Simulation summary

theta-Ni2Si [P63/mmc], under an applied pressure of 6 GPa by GGA-PBE => average volume per atom 10.7 Å³ per atom; vs observed: Ni2Si (P63/mmc) at ambient pressure: volume 10.22 Å³/atom (diffraction)
Si7C [P-43m], +1.8% [110]/[001] shear strain by GGA-PBEsol => mean nearest-neighbour distance 2.118 Å, minimum first-shell coordination distance d_min of C 1.993 Å, longest center-to-vertex distance in the C coordination polyhedron 2.009 Å
Mo3WS3Te5 [Pm], under an applied pressure of 2 GPa by vdW-DF => theoretical Eg^dir 0.802 eV
CuNiTi2 [P21/m], +1.5% [001] uniaxial strain, lateral dimensions fixed by r²SCAN => theoretical band gap Eg 0.00 eV
GaLiSe2 [Ibam] by GGA-PBEsol => E_f -0.81 eV atom⁻¹
RuZnP2 [R3m], under biaxial strain of +1.6% in the (0001) plane by GGA-PBEsol => strain perpendicular to the (0001) plane -1.694 %
2H delafossite AlCuO2, under biaxial strain of -2.4% in the (0001) plane by rigid-ion Morse (force field) => average volume per atom 9.4 Å³ per atom; vs observed: unstrained AlCuO2 (P63/mmc): volume 9.99 Å³/atom (diffraction)
L10 NiFe [P4/mmm], at 1.5 GPa by r²SCAN => density of states N(E) averaged over approximately EF ± 0.2 eV 0.544 states/eV per atom, mean carrier speed at the Fermi energy 5.512 10⁵ m/s, spin polarisation near the Fermi level -52.31 %, largest local magnetic moment (spin contribution) 2.832 μB; vs observed: NiFe (alloy, Fm-3m) at ambient pressure: ordered moment 2.6 μB (for Fe, neutron diffuse scattering)
Ni2FeMn [I-4m2], +3.6% equibiaxial strain in (001), other strain components zero by GGA-PBEsol (remark: not the ground state; doubtful) => density of states N(E) averaged over approximately EF ± 0.2 eV 0.743 states/eV per atom, spin polarisation near the Fermi level -31.12 %
Li6NBr3 [Fm-3m] by rSCAN => theoretical Eg^dir 2.831 eV
Zn2C [Pnnm] by GGA-PBEsol => average volume per atom 12.2 Å³ per atom
CrLuBa3O6 [R-3c] by r²SCAN => largest local magnetic moment (spin contribution) 2.840 μB
GaInNSb [P3m1], +1% equibiaxial strain in (0001), other strain components zero by LDA => theoretical band gap Eg 0.00 eV
MoWS4 [P-6m2], +3.6% [1-100]/[0001] shear strain by B3LYP => theoretical band gap Eg 1.82 eV; vs observed: unstrained MoWS4 (alloy, P63/mmc): band gap 1.4 eV (photoluminescence at ambient conditions)
CuCr2S4 [Fd-3m], at 1.5 GPa by GGA-PBEsol => density of states N(E) averaged over approximately EF ± 0.4 eV 0.430 states/eV per atom, spin polarisation near the Fermi level 79.77 %, largest local magnetic moment (spin contribution) 2.468 μB
CsGa7 [R-3m] by MS2 => theoretical band gap Eg 0.00 eV
ZrAlFe4 [Pmma], no spin by PW91 => density of states N(E) averaged over approximately EF ± 0.4 eV 1.558 states/eV per atom
NiAs-type CrSb [P63/mmc], spins ferromagnetic by GGA-PBEsol => a-axis length 3.945 Å, lattice parameter c 5.726 Å, mass density 7.476 g/cm^3, mean nearest-neighbour distance 2.690 Å; vs observed: CrSb (P63/mmc): a = 4.117, c = 5.434 Å (single crystal, 120 K, single-crystal X-ray diffraction); CrSb (hexagonal, P63/mmc): density 7.08 g/cm³
HfNb3O8 [Pmmm] by GGA-PBE => density of states N(E) averaged over approximately EF ± 0.4 eV 0.447 states/eV per atom
CuNa2O2 [Immm] by optB88-vdW => density of states N(E) averaged over approximately EF ± 0.2 eV 0.173 states/eV per atom, spin polarisation near the Fermi level -4.16 %, largest local magnetic moment (spin contribution) 0.487 μB
MoWO6 [I4/mmm], under an applied pressure of 2.5 GPa by GGA-PBEsol => volumetric strain -1.071 %
AlGaAsSb [P3m1], +1.6% equibiaxial strain in (0001), other strain components zero by GGA-PBE => lowest optical phonon frequency at Γ (imaginary shown as negative) 54.65 cm⁻¹
Ag6MgCl8 [Fm-3m], under biaxial strain of -0.8% in the (110) plane by GGA-PBEsol => theoretical band gap Eg 0.96 eV
NaTa2O5 [Cmmm] by MACE-MPA-0 (machine-learned potential) => Debye temperature ΘD from the average sound velocity 413.9 K